DFT results

Crystal  Space group  Theory  Result  expt.
ZrTiWC  P-6m2  DFT (PBEsol)  calculated density 9.549 g cm⁻³; mean NN distance 2.346 Å; lattice constant a 3.020 Å; lattice parameter c 14.75 Å; average distance from the W site to its 12 nearest neighbors 2.994 Å  -
rock-salt ZrN  Fm-3m  DFT (LDA)  calculated density 7.514 g cm⁻³; mean NN distance 2.265 Å; lattice constant a 4.531 Å; average distance from the Zr site to its 6 nearest neighbors 2.265 Å  density = 7.32 g/cm³ (theoretical density), a = 4.575 Å